{"formula": "Sc2Ta2Al3", "sg": "P6/mmm", "xc": "WC", "density of electronic states g(E) within roughly 0.2 eV on either side of the Fermi level [states/eV per atom]": 0.585}
{"formula": "MnCoSn4", "sg": "I422", "xc": "PBE", "remark": "not the ground state", "density of electronic states g(E) within roughly 0.2 eV on either side of the Fermi level [states/eV per atom]": 0.715, "spin polarization ratio near the Fermi energy [%]": -28.39, "maximum atom-resolved spin moment [μB]": 2.682}
{"formula": "Rb2AgNiF6", "sg": "Fm-3m", "xc": "PBE+U", "cell length a [Å]": 8.563}
{"formula": "BaSr2O3", "sg": "P-3m1", "case": "-2% [0001] uniaxial strain", "xc": "GW (G0W0@PBE)", "computed direct band gap [eV]": 4.191}
{"formula": "ordered W0.5Mo0.5N", "sg": "Pmm2", "case": "+1.5% [100] uniaxial strain", "xc": "PET-OMAD-S (machine-learned potential)", "average volume per atom [A^3/atom]": 10.1}
{"formula": "wurtzite GaSb", "xc": "AM05", "elastic stiffness coefficient c44 [GPa]": 25.34, "Poisson's ratio (Hill)": 0.243, "Vickers hardness predicted by an empirical model [GPa]": 4.662, "speed of sound (longitudinal, polycrystalline) [km/s]": 4.090, "transverse sound velocity vt of the polycrystalline aggregate [km/s]": 2.384, "ΘD (elastic) [K]": 255.5, "experimental value": "GaSb (F-43m): longitudinal speed of sound = 4.26 km/s (298 K), transverse speed of sound = 2.52 km/s, Debye temperature = 266 K; GaSb (sphalerite, F-43m): Knoop hardness = 4.48 GPa (varies by 0.27 GPa with indenter orientation); GaSb (zincblende, F-43m): Poisson's ratio = 0.31"}
{"formula": "Sr3ZrRuO7", "sg": "I4mm", "xc": "r2SCAN+D3(BJ)", "net spin moment [Bohr magnetons per atom]": 0.18}
{"formula": "TiSi2O6", "sg": "C2", "xc": "LDA", "computed direct band gap [eV]": 4.303}
{"formula": "In4Al2P5Sb", "sg": "Pm", "case": "-4.5% [001] uniaxial strain, lateral dimensions fixed", "xc": "PBEsol", "hole eff. mass (directional harmonic avg.) [m_e]": 0.209, "energy difference ΔE with respect to the unstrained lattice [meV/atom]": 20.45, "uniaxial stress (tension positive) [GPa]": -5.900}
{"formula": "Mo3InSe3", "sg": "P63/m", "case": "+3% [11-20] uniaxial strain", "xc": "LDA", "average volume per atom [A^3/atom]": 20.9}
{"formula": "VC", "sg": "P-6m2", "case": "-2% biaxial strain parallel to (0001)", "xc": "MACE-MPA-0 (machine-learned potential)", "wavenumber of the lowest-lying optical phonon at the Brillouin zone centre (negative if imaginary) [cm-1]": 505.3}
{"formula": "ReMoO6", "sg": "P6/mmm", "xc": "r2SCAN", "average volume per atom [A^3/atom]": 14.6}
{"formula": "rutile GeO2", "case": "+1.5% biaxial strain parallel to (001)", "xc": "PBE", "average volume per atom [A^3/atom]": 10.0, "experimental value": "unstrained GeO2 (P42/mnm): volume = 9.26 Å³/atom (diffraction)"}
{"formula": "AgCo3", "sg": "Pm-3m", "xc": "MACE-MPA-0 (machine-learned potential)", "bulk modulus [GPa]": 167}
{"formula": "Ti3V2CN4", "sg": "R-3m", "case": "+2.4% [11-20] uniaxial strain", "xc": "LDA", "unit-cell edge length c [Å]": 35.53, "crystal density [g/cm^3]": 5.816, "mean nearest-neighbour (NN) spacing [Å]": 2.056, "minimum first-shell coordination distance d_min of C [Å]": 2.027, "longest C–X distance (X = first-shell neighbor) [Å]": 2.043, "average transverse strain [%]": -0.549}
{"formula": "HfVN2", "sg": "Pmmn", "xc": "PBEsol", "density of electronic states g(E) within roughly 0.2 eV on either side of the Fermi level [states/eV per atom]": 0.483}
{"formula": "BaCl2", "sg": "P-62m", "xc": "PET-OMAD-S+D3(BJ) (machine-learned potential)", "Voigt–Reuss–Hill shear modulus [GPa]": 16.92, "Young's modulus (Voigt–Reuss–Hill average) [GPa]": 44.61, "total-energy difference E − E_Pnma [meV/atom]": 1.29, "Poisson's ratio (Hill)": 0.318, "speed of sound (longitudinal, polycrystalline) [km/s]": 3.868, "transverse sound velocity vt of the polycrystalline aggregate [km/s]": 1.998}
{"formula": "HgZn3S2Se2", "sg": "Amm2", "case": "+2% biaxial strain parallel to (010)", "xc": "WC", "hole eff. mass (directional harmonic avg.) [m_e]": 0.194, "energy difference ΔE with respect to the unstrained lattice [meV/atom]": 6.028, "⟨σ∥⟩ (tension positive) [GPa]": 2.072}
{"formula": "InGa4AlSb6", "sg": "P3m1", "xc": "r2SCANh", "computed energy band gap [eV]": 0.60}
{"formula": "Zn6SeTe5", "sg": "P3m1", "case": "+1% [1-100] uniaxial strain", "xc": "HSE06@PBE", "computed direct band gap [eV]": 1.504}
{"formula": "R8 Ge", "case": "+2.4% biaxial strain parallel to (0001)", "xc": "Tersoff (force field)", "remark": "doubtful: it relaxed to a cell whose proportions differ from the given one's by over 8%", "average volume per atom [A^3/atom]": 21.5, "experimental value": "unstrained Ge (Fd-3m): volume = 22.64 Å³/atom (298 K, diffraction)"}
{"formula": "AgInOTe", "sg": "P3m1", "case": "on the lattice of AgInOSe", "xc": "PBE", "mean nearest-neighbour (NN) spacing [Å]": 2.340, "⟨dNN⟩ (Te site, 4-fold coordination) [Å]": 2.741}
{"formula": "Zn3AlGaO6", "sg": "R3m", "xc": "SevenNet-l3i5+D3(BJ) (machine-learned potential)", "elastic stiffness coefficient c44 [GPa]": 43.49}
{"formula": "AlZn", "sg": "P4/mmm", "xc": "r2SCAN", "density of electronic states g(E) within roughly 0.2 eV on either side of the Fermi level [states/eV per atom]": 0.368, "average vF [10⁵ m/s]": 14.30}